formula & space group & case & method & remark & valence band maximum below the vacuum level [eV] & experiment \\
\hline
MoSSe & Cm & sheet, 1 layer & HSE06@PBE & - & 5.68 & - \\
gallium nitride & - & (10-10) facet, slab thickness = 11.0 Å & PBEsol & - & 5.74 & GaN (P63mc): ionisation energy 7.5 eV (p-type; sum of electron affinity and band gap) \\
wurtzite zinc selenide & - & (10-10) facet, slab thickness = 3.5 Å & r2SCAN & - & 5.96 & ZnSe (F-43m): ionisation energy 6.76 eV \\
lithium gallium telluride & R3m & (11-20) facet, slab thickness = 6.6 Å & r2SCAN & - & 5.67 & - \\
MgScGaO4 & R3m & (11-20) surface, 6.6 Å film & PBEsol & - & 5.92 & - \\
HfZr2Se6 & R-3 & 2D form, 4-layer-thick film & r²SCAN+D3(BJ) & - & 5.92 & - \\
GeSi2N4 & P21/m & (010) surface, 4.4 Å film & PBE+D3(BJ) & - & 5.94 & - \\
SnSi3CGe3 & Cm & (0 1 0) facet, slab thickness = 3.8 Å & PBEsol & - & 4.95 & - \\
MgFeClBr3 & - & 2D form & r2SCAN & - & 5.72 & - \\
MgZnCl4 & C2/m & sheet, 1 layer & PBE+D3(BJ) & - & 7.89 & - \\
MgPbCSe & R3m & (11-20) surface, 5.9 Å film & PBE & doubtful: the cells may differ in a second way, such as a distortion that only some of them made, so their differences needn't come from the stated change & 4.33 & - \\
WSSe & - & 2D form & HSE06 & doubtful & 5.48 & - \\
Li4AlTaO6 & Amm2 & (0 1 0) facet, slab thickness = 15.5 Å & LDA & - & 5.37 & - \\
magnesium oxide & - & (1 1 0) facet, slab thickness = 9.0 Å & PBEsol+D3(BJ) & - & 4.73 & MgO (Fm-3m): ionisation energy 6.7 eV (MIES) \\
β-manganese dioxide & P42/mnm & (0 0 1) facet, slab thickness = 5.7 Å & PBEsol & not the ground state & 5.64 & - \\
brannerite-type thorium titanate & - & (0 1 0) facet, slab thickness = 7.6 Å & HSE06 & - & 7.42 & - \\
PbSnO2 & P4mm & 2D form, thickness 1 layer & r2SCAN & doubtful & 4.44 & - \\
Ge3SSeTe & P3m1 & (11-20) surface, 4.0 Å film & r2SCAN & - & 5.24 & - \\
CsCl-type rubidium bromide & - & (1 1 0) facet, slab thickness = 8.6 Å & PBE & - & 4.94 & - \\
ScGaZnO4 & R3m & (11-20) facet, slab thickness = 8.2 Å & HSE03 & - & 6.74 & - \\
ordered Hf0.5Zr0.5S2 & C2/m & 2D form, thickness 1 layer & PBE0@PBE & - & 7.26 & - \\
LiSi2N3 & Cmc21 & (110) surface, 9.2 Å film & PBEsol & - & 5.58 & - \\
rock-salt AgCl & Fm-3m & (001) surface, 10.9 Å film & r2SCAN & - & 5.76 & AgCl (Fm-3m): ionisation energy 6 eV (photoemission threshold) \\
ordered GeS0.5Se0.5 & P21/m & 2D form, 2-layer-thick film & PBE & - & 4.64 & GeS0.5Se0.5 (alloy, Pnma): ionisation energy 5.6 eV (XPS) \\
PbSnSSe & R3m & (11-20) surface, 8.5 Å film & LDA & - & 4.68 & - \\
alpha-PbO & P4/nmm & sheet, 2 layers & HSE06@PBE & - & 5.00 & - \\
potassium fluoride & Fm-3m & (0 0 1) facet, slab thickness = 8.1 Å & PBEsol & - & 5.79 & KF (Fm-3m): ionisation energy 10.44 eV (photoelectric threshold) \\
PbPTe3 & R-3 & sheet, 1 layer & HSE06@PBE & - & 5.38 & - \\
thallium monoselenide & I4/mcm & (1 0 1) facet, slab thickness = 10.3 Å & HSE06 & - & 5.31 & - \\
ZnSO4 & I-4 & (100) surface, 10.0 Å film & PBE & - & 8.29 & - \\
ZrTiO4 & C2/m & (110) surface, 3.7 Å film & LDA & - & 7.54 & - \\
InP & - & (110) film, about 13 Å thick & WC & - & 5.25 & - \\